Simulation summary

orthorhombic inverse perovskite Sr3SiO, +1.2% biaxial strain in the (001) plane
functional: r²SCAN
lattice constant a: 7.238 Å
lattice constant b: 10.23 Å
lattice constant c: 7.077 Å
density: 3.890 g/cm³
mean distance to the nearest neighbour: 2.698 Å
shortest distance from Si to its first shell of neighbours: 3.196 Å
observed: Sr3SiO (Pnma): a = 7.12, b = 10.07, c = 7.12 Å (powder X-ray diffraction, on the paper's own axes)

Zr2AgNi3In2 (P-4m2)
functional: SevenNet-0 (machine-learned potential)
remark: doubtful: it relaxed to a cell whose proportions differ from the given one's by over 8%
shear modulus (Hill average): 20.25 GPa
Young's modulus (Hill average): 57.81 GPa
elastic constant C11: 159.3 GPa
elastic constant C12: 103.5 GPa
elastic constant C13: 128.3 GPa
elastic constant C33: 162.2 GPa